When the (11-20) surface plane of C40 TiSi2 is calculated with r2SCAN meta-GGA, the work function is 3.80 eV. As measured, TiSi2 (Fddd) has a work function of 3.95 eV.
We ran r2SCAN meta-GGA on TlF3 [R-3c] and found that its electrons' distance to the next band at their edge is 4.62 eV, its holes' least distance to the next band, among the states near their edge is 0.00 eV, its hole mass in the lightest direction is 1.39 mₑ, its hole mass in the heaviest direction is 2.30 mₑ, its distance from the holes' edge to the other spin's is 0.00 eV and its holes' distance to the next band at their edge is 0.36 eV.
We ran r²SCAN+U on Pt2TiO6 [Pnma, #62] and found that its bulk modulus is 110 GPa.
When the (110) surface plane of MgIn2SnN4 [Pmn21, #31] is calculated with r2SCAN meta-GGA, the ionization energy is 5.19 eV.
When TiWN2 [P63/mmc, #194] is calculated with DFT (PBEsol), the bulk modulus is 337 GPa.
When Mg2MnTi3O8 [R-3m, #166] is calculated with r2SCAN meta-GGA, the density is 4.03 g/cm³, the energy above competing phases is 67 meV/atom, the cohesive energy is 6.07 eV/atom and the states at Fermi level is 0.21 per eV per atom.
We ran r2SCAN meta-GGA on SrNi12B6 [R-3m, #166] and found that its calculated band gap is 0.00 eV.
When Sr2ZrO4 [Pbca] is calculated with r2SCAN meta-GGA, the formation energy is -3.40 eV/atom.
When Al2Si2O7 [P-1, #2] (temperature: 300) is calculated with Boltzmann equation in r²SCAN, the mean lattice thermal conductivity at 300 K by the Boltzmann equation in r2SCAN is 25.12 W/(m K), the lattice thermal conductivity in r2SCAN at 300 K in the worst direction is 20.5 W/(m K), the ratio of the best direction's lattice thermal conductivity to the worst's at 300 K by the Boltzmann equation in r2SCAN is 1.35, the mean width of the phonons, as a share of their frequency, at 300 K by the Boltzmann equation in r2SCAN is 0.98 % and the share of the lattice thermal conductivity that is tunnelling between modes at 300 K by the Boltzmann equation in r2SCAN is 1.56 %.
When Ga2Te3 [I-42d] is calculated with HSE06 hybrid DFT, the calculated band gap is 1.23 eV. In the lab, Ga2Te3 (F-43m) shows a band gap of 1.1 eV (298 K).
We ran r2SCAN meta-GGA on Mg3MoAs2S2 [P63/mmc, #194] and found that its shear modulus is 60 GPa and its Young's modulus is 148 GPa.
When AuGaS2 [Ibam, #72] is calculated with HSEsol, the net magnetic moment is 0.00 μB/atom.
When NaLiMg2Al(PO4)3 [Iba2, #45] is calculated with r2SCAN meta-GGA, the volume is 9.7 Å³/atom.
When MgZnGe [P4/nmm] is calculated with r2SCAN meta-GGA, the density is 5.02 g/cm³, the cohesive energy is 2.47 eV/atom and the states at Fermi level is 0.222 per eV per atom.
When CuAu-ordered CuAlSe2 [P-4m2] is calculated with DD-r²SCANH with spin-orbit coupling, the calculated band gap is 2.16 eV. In experiments on CuAlSe2 (chalcopyrite, I-42d), the band gap is 2.7 eV (298 K).
When LiTl2IrO6 [P21/c, #14] is calculated with r2SCAN meta-GGA, the shear modulus is 45 GPa and the Young's modulus is 115 GPa.
We ran r2SCAN meta-GGA on Cu2HgTiS4 [P-42m, #111] and found that its calculated band gap is 1.25 eV.
We ran r2SCAN meta-GGA on Bi2Nb10O7 [I4/mmm, #139] and found that its formation energy is -1.55 eV/atom.
We ran r²SCANh on NaLiSn2Te3 [P63mc] and found that its volume is 30.1 Å³/atom.
We ran r2SCAN meta-GGA on LaPtGe2 [Immm, #71] and found that its formation energy is -0.99 eV/atom.
When BeInAsTe [P3m1] (temperature: 300) is calculated with Boltzmann equation in PET-MAD, on a structure that the potential relaxed and DFT didn't, the share of the heat-carrying phonons' scattering that is by four-phonon collisions at 300 K by the Boltzmann equation in a learned potential is 12.4 %, the free path beyond which half of the heat is carried at 300 K by the Boltzmann equation in a learned potential is 165.7 nm, the lattice thermal conductivity along a at 300 K by the Boltzmann equation in a learned potential is 16.53 W/(m K), the lattice thermal conductivity along b at 300 K by the Boltzmann equation in a learned potential is 16.53 W/(m K) and the lattice thermal conductivity along c at 300 K by the Boltzmann equation in a learned potential is 11.24 W/(m K).
When Li2GeSe3 [Amm2, #38] is calculated with r2SCAN meta-GGA, the formation energy is -0.90 eV/atom.
When Sc6SeS4 [C2/m, #12] is calculated with DFT (PBEsol), the net magnetic moment is 0.00 μB/atom.
We ran r²SCAN+rVV10 on TiP-type MoC and found that its ratio of the second-greatest to the greatest of the three principal plasma energies is 0.81, its share of sunlight that a flat surface absorbs is 34 %, its transmittance of daylight through a film 10 nm thick is 16 %, its plasmonic quality −ε1/ε2 at 633 nm is 0.24, its reflectance at 633 nm is 63 % and its contrast of the reflectance between polarisations at 633 nm is 9 points.
When PbAs2O6 [P-31m, #162] (temperature: 300) is calculated with r2SCAN meta-GGA, the lattice thermal conductivity along c at 300 K by the Boltzmann equation in r2SCAN is 3.66 W/(m K).
When SrPt2AuO6 [Cmmm, #65] is calculated with r2SCAN meta-GGA, the formation energy is -1.04 eV/atom.
We ran r2SCAN meta-GGA on YRh4Cd [P63mc] and found that its volume is 16.8 Å³/atom.
We ran r2SCAN meta-GGA on Ba2Hf2Ge3O12 [I41/acd] and found that its shear modulus is 57 GPa and its Young's modulus is 149 GPa.
When SrMg2P2 [P-3m1, #164] (temperature: 300) is calculated with Boltzmann equation in r²SCAN, the mean lattice thermal conductivity in r2SCAN at 300 K is 7.5 W/(m K), the lattice thermal conductivity in its worst direction at 300 K by the Boltzmann equation in r2SCAN is 6.36 W/(m K), the ratio of the best direction's lattice thermal conductivity to the worst's at 300 K by the Boltzmann equation in r2SCAN is 1.27, the mean width of the phonons, as a share of their frequency, at 300 K by the Boltzmann equation in r2SCAN is 1.10 % and the share of the lattice thermal conductivity that is tunnelling between modes at 300 K by the Boltzmann equation in r2SCAN is 1.03 %.
We ran r2SCAN meta-GGA on Fe2NiSi [F-43m, #216] and found that its net magnetic moment is 1.36 μB/atom. As measured, Fe2NiSi (F-43m) has a saturation moment per atom of 1.025 μB (inverse Heusler, Hg2CuTi type, SQUID magnetometry).
We ran r²SCAN+rVV10 on the (211) surface plane of ZnSnAs2 [P-42c, #112] and found that its surface energy is 0.83 J/m2.
We ran r2SCAN meta-GGA on MgAs2 [I4122, #98] and found that its bulk modulus is 42 GPa.